Calculated properties

## cubic lanthanum trihydride(110) surface, 11.7 Å thick film
PBEsol results
computed min. direct gap: 0.602 eV
measured: bulk LaH3 (Fm-3m): optical gap 1.87 eV

## AlInO<sub>3</sub> (P6<sub>3</sub>/mmc), point defect v<sub>Al</sub> (q = 0), 30 atoms per supercell, pure elements as reference
PBE+D3(BJ) results
remark: doubtful: it includes the strain energy of another functional's geometry
formation enthalpy: 11.94 eV

## iron (Fe) (Fd-3m), (001) facet, 4.4 Å thick film
PBE results
electron work function: 4.01 eV
measured: Fe (Im-3m): work function 4.67 eV ((001) face)

## GeSi3C3Sn (P3m1), (11-20) surface, 8.5 Å film
PBE results
mean nearest-neighbor separation: 1.957 angstrom
vertical distance between the film's topmost and bottommost nuclei: 8.829 angstrom
smallest interatomic separation: 1.756 angstrom

## AgNi<sub>7</sub> (Fm-3m)
PBEsol results
mean density of states in a window of roughly ±0.4 eV centred on E<sub>F</sub>: 1.551 states/eV per atom
near-E<sub>F</sub> spin polarization: -58.42 %
maximum local spin moment: 0.590 μB

## CuSc<sub>3</sub>S<sub>3</sub>TeSe (P-6)
PBE results
bulk modulus B<sub>0</sub>: 41 GPa

## theta-alumina(100) surface (C2/m), 5.8 Å thick film
PBE results
surface energy σ: 0.56 J/m²
measured: Al2O3 (phase not stated): mean surface energy 0.905 J/m² (polycrystal)

## TiCu (P-6m2), (11-20) surface, 5.3 Å film
LDA results
mean density of states in a window of roughly ±0.2 eV centred on E<sub>F</sub>: 1.285 states/eV per atom

## MoN (P63/mmc), (10-10) surface, 9.9 Å film
PBE results
computed energy gap: 0.00 eV
measured: bulk MoN (hexagonal, ordered, P63mc): band gap 0 eV (a metal, no gap)

## WGeSi (I4mm), point defect Sn<sub>Ge</sub>, site fraction 1/9
r2SCAN results
lattice parameter along the a axis: 3.284 angstrom
c-axis lattice parameter: 8.058 angstrom
doped-site bond distance d<sub>avg</sub>, averaged over the 10 nearest neighbours: 2.737 angstrom
relative change in volume per atom: 1.830 %

## ordered Mg<sub>0.75</sub>Cd<sub>0.25</sub>, (111)-oriented film, t ≈ 8 Å, outermost Cd atoms replaced with Bi
LDA results
mean nearest-neighbor separation: 3.052 angstrom
distance between the outermost atomic planes: 5.672 angstrom
first-neighbor distance from a substitutional site to the film's host atoms: 3.085 angstrom

## Ta2NbSi6 (C222)
PBE results
mean density of states in a window of roughly ±0.2 eV centred on E<sub>F</sub>: 0.346 states/eV per atom
Hill-averaged shear modulus G<sub>H</sub>: 141.3 GPa
modulus of elasticity (Hill average): 336.9 GPa
Poisson's ratio ν<sub>H</sub> in the Hill approximation: 0.192
v<sub>L</sub> (polycrystal): 6.878 km/s
S-wave velocity of the polycrystalline material: 4.248 km/s